r²SCAN gives CrB-type NbB a mean atomic volume of 11.4 A^3/atom. In experiments on it, the volume is 11.39 Å³/atom (diffraction).
r²SCAN+rVV10 predicts that an ultrathin sheet of PbO (space group Pmn2₁) (number of layers: 4) has an ionization potential of 4.80 eV.
revPBE predicts that NaAgLi2H8N4 (space group C2) (remark: doubtful: it includes the strain energy of another functional's geometry) has a ΔE_mix vs. Fdd2 NaLiH₄N₂ and Fdd2 AgLiH₄N₂ of 18.85 meV atom⁻¹.
SevenNet-l3i5 (machine-learned potential) predicts that RhFeSi (space group P6̄2m) has a bulk modulus B of 163 GPa.